Calculated properties

crystal  symmetry  theory  volume [Å^3/atom]  measured
L12-ordered Fe3Pt  -  PBE  13  volume 12.97 Å³/atom (diffraction)
VTaS4  Cmmm  PBEsol  18  -